{"formula": "cubic Rb₂AgRhCl₆", "sg": "No. 225", "xc": "r²SCAN", "formation energy [eV per atom]": -1.4}
{"formula": "triclinic La₄OsBrCl₃", "sg": "No. 2", "xc": "HSEsol", "volume [Å³ per atom]": 31}
{"formula": "orthorhombic CaYMn₂O₆", "sg": "No. 31", "xc": "r²SCAN+U", "density [g/cm³]": 5.15, "states at Fermi level [per eV per atom]": 0.145}
{"formula": "orthorhombic RaAcCuSe₃", "sg": "No. 63", "xc": "HSE", "magnetic moment [μB per atom]": 0.0}
{"formula": "monoclinic MnFe₄CoSi₄", "sg": "No. 8", "xc": "GGA-PBE", "density [g/cm³]": 6.97, "energy above competing phases [meV/atom]": 19, "cohesive energy [eV/atom]": 5.12, "states at Fermi level [per eV per atom]": 0.41}
{"formula": "Cs4Pb3P4S15", "sg": "P1", "xc": "r²SCAN", "volume [Å³ per atom]": 30}
{"formula": "monoclinic CaFe₂S₄", "sg": "No. 15", "xc": "r²SCAN", "calculated band gap [eV]": 1.3}
{"formula": "Zr2N2S", "sg": "P-3m1", "xc": "GGA-PBE", "magnetic moment [μB per atom]": 0.0}
{"formula": "monoclinic Na₃Fe₆O₁₀", "sg": "No. 15", "xc": "r²SCAN+U", "formation energy [eV per atom]": -1.7}
{"formula": "monoclinic Bi₅Cu₄S₁₀", "sg": "No. 12", "xc": "GGA-PBE", "volume [Å³ per atom]": 22, "experimental value": "volume = 22.17 Å³/atom (diffraction)"}
{"formula": "TlIO4", "sg": "I41/a", "xc": "r²SCAN", "density [g/cm³]": 5.93, "energy above competing phases [meV/atom]": 140, "cohesive energy [eV/atom]": 2.81}
{"formula": "Y3Pt4Al4", "sg": "Immm", "xc": "GGA-PBE", "volume [Å³ per atom]": 19}